PrPt2 (Fd-3m): theory against experiment

Volume: calculated: DFT-PBEsol 19.17 Å³/atom; r2SCAN0 19.38 Å³/atom; revPBE 20.36 Å³/atom; hybrid DFT (HSE06) 19.55 Å³/atom; vdW-DF3-opt2 19.59 Å³/atom; PBE0 19.56 Å³/atom; BEEF-vdW 20.41 Å³/atom; DFT (r2SCAN) 19.66 Å³/atom; DFT-PBE 20.06 Å³/atom; r2SCAN+D4 19.53 Å³/atom; RPBE 20.48 Å³/atom; MS2 19.09 Å³/atom; DFT (LDA) 18.83 Å³/atom; LAK 20.58 Å³/atom | measured: 19.09 Å³/atom (diffraction)
Lattice constant a: calculated: vdW-DF-cx 7.739 Å; DFT-PBE 7.834 Å; r2SCAN+rVV10 7.756 Å; r2SCAN-L 7.839 Å; rVV10 7.919 Å; hybrid DFT (HSE06) 7.771 Å; revTPSS 7.728 Å; BEEF-vdW 7.882 Å; LAK 7.904 Å; PBE0 7.772 Å; DFT (LDA) 7.673 Å; DFT (r2SCAN) 7.785 Å; DFT-PBEsol 7.72 Å; r2SCAN+D3 7.751 Å | measured: 7.709 Å; 7.711 Å (MgCu2 type)